Formula	Case	Method	Average volume per atom [A^3/atom]	experimental value
wurtzite-stannite copper zinc germanium selenide	(100)-plane biaxial strain: +0.8%	DFT-r2SCAN	22	unstrained Cu2ZnGeSe4 (I-42m): volume = 21.73 Å³/atom (diffraction)